First-principles data

Within DFT-r2SCAN, a sheet of Zr8N8Cl6IBr is found to have a directionally averaged hole effective mass (harmonic mean) of 0.502 m0 and an E_mix (reference: Zr4N4Cl3Br and Zr4N4Cl3I sheets of the same type) of 0.153 meV/atom. Cr substituting for Ta in TaWS4 (space group P-6m2) (1 in 4) was studied in rev-vdW-DF2, where its D(E) averaged from about 0.4 eV below to about 0.4 eV above EF equals 0.338 states/eV per atom. Within HSE06@PBE, CuPt-ordered GaAlAs2 (11-20) (6.0 Å thin film) is found to have an ionization energy of 5.54 eV. Al at the Sn position in Sn2GeSiO8 (space group Cmmm) (1 of 4 replaced) was studied in DFT-PBEsol, where its substitutional energy equals -2.23 eV. Al2Cu (space group C2/m) was studied in DFT-PBE, where its a equals 13.89 Å, its b equals 2.808 Å and its lattice parameter c equals 4.740 Å. Within DFT-PBEsol, B at the Si position (site 3 of 10) in Ge2Si5 (space group R3m) (1 of 30 replaced) is found to have a theoretical HOMO-LUMO gap of 0.000 eV. Within DFT-PBE, the (10-10) surface of hexagonal YPdAl (space group P-62m) (6.2 Å film) is found to have a theoretical band gap of 0.00 eV. Within MACE-MPA-0 (machine-learned potential), the (110) surface of TiAu2 (space group I4/mmm) (7.2 Å film) is found to have a surface energy per unit area of 1.07 J/m2. WMoSi4 (space group C2/m) was studied in DFT (LDA) (remark: doubtful: it includes the strain energy of another functional's geometry), where its heat of formation equals -0.51 eV/atom. Within PBE+D3(BJ), Ga at the Zn position (site 1 of 2) in MgZnO2 (space group P3m1) (1 of 8 replaced) (remark: doubtful: it includes the strain energy of another functional's geometry) is found to have a substitutional energy of 0.19 eV. Ge at the Sb position in schafarzikite-type NiSb2O4 (1 of 8 replaced) was studied in DFT-PBEsol (remark: not the ground state), where its theoretical HOMO-LUMO gap equals 0.000 eV. Li2SnN2 (11-20) (space group P-3m1) (9.8 Å thin film) was studied in DFT-HSE06, where its theoretical Eg (direct) equals 1.981 eV. Within DFT-r2SCAN, Ag9Ga2Sn (space group P-3m1) is found to have a D(E) averaged from about 0.4 eV below to about 0.4 eV above EF of 0.303 states/eV per atom and a highest Γ-point phonon frequency of the simulation cell of 160.0 cm-1. In the lab, Co (hcp, P63/mmc) shows a work function of 5.1 eV ((0001) face, 300 K, photoemission). dhcp cobalt (0001) (6.0 Å thin film) was studied in DFT-PBEsol, where its electron work function equals 5.15 eV. Within DFT-PBE, magnesium germanium arsenide (space group I-42d) is found to have a volume of 25.5 Å³ per atom. Within DFT (LDA), the (10-10) surface of Cs2ZrF6 (space group P-3m1) (10.7 Å film) is found to have an E_vac − E_CBM of 0.77 eV. Hf2TiC3 (110) (space group I4/mmm) (4.5 Å thin film) was studied in DFT-PBEsol, where its electron work function equals 3.39 eV. A sheet of MnPtSe3S was studied in MACE-MPA-0 (machine-learned potential), where its E_mix (reference: MnPtS4 and MnPtSe4 sheets of the same type) equals -4.813 meV/atom. ScInN2 (space group R-3m) was studied in DFT (LDA), where its theoretical Eg (direct) equals 1.334 eV. Within DFT-PBEsol, a neutral O monovacancy (site 5 of 6) in HfZr3O8 (space group Pmm2) (24-atom cell, μi = μi(pure element)) is found to have a formation energy of 6.00 eV. Within PBE+D3(BJ), NbMoS4 (space group Pmmn) is found to have a volume of 17.9 Å³ per atom. Cu at the Cd position in MgCdZnO3 (space group P2_1/m) (1 of 4 replaced) was studied in DFT-r2SCAN, where its net spin magnetization integrated over the cell equals 1 μB and its largest atomic spin magnetic moment equals 0.615 μB. TiPdSi (110) (space group F-43m) (6.2 Å thin film) was studied in DFT-PBEsol, where its surface energy per unit area equals 2.24 J/m2. HfZrN2 (space group P2/m) was studied in DFT-PBEsol, where its average nearest-neighbor distance around Zr (CN = 6) equals 2.286 Å. NaLaZrTiO6 (space group P2/m) was studied in MACE-MPA-0 (machine-learned potential), where its Hill-averaged shear modulus GH equals 90.95 GPa, its Hill-averaged Young's modulus equals 229.3 GPa and its highest Γ-point phonon frequency of the simulation cell equals 763.0 cm-1. In5Sb4Bi (space group Imm2) was studied in MACE-MPA-0 (machine-learned potential), where its volume equals 36.7 Å³ per atom. Within HSEsol, aluminum sulfide (10-11) (space group R-3c) (7.5 Å thin film) is found to have an ionization energy of 7.54 eV. As measured, bulk CuGaSe2 (I-42d) has a band gap of 1.7 eV (experimental value quoted from Samanta). chalcopyrite copper gallium diselenide (110) (17.7 Å thin film) was studied in DFT-PBE, where its theoretical band gap equals 0.76 eV. Within MACE-MPA-0 (machine-learned potential), Zn3CdS4 (space group P-43m) is found to have a heat of formation of -0.76 eV/atom. Within SevenNet-0 (machine-learned potential), In3PAs2 (110) (space group C222_1) (17.1 Å thin film) is found to have a surface energy per unit area of 0.59 J/m2. Within WC, NbCo3 (space group P63/mmc) (remark: doubtful: the average over energy may be far from the value at the Fermi level itself, and can even change the other way) is found to have a D(E) averaged from about 0.4 eV below to about 0.4 eV above EF of 1.116 states/eV per atom. Br substituting for Se in PtSeTe (space group P3m1) (1 in 9) was studied in DFT-PBE, where its D(E) averaged from about 0.4 eV below to about 0.4 eV above EF equals 0.347 states/eV per atom.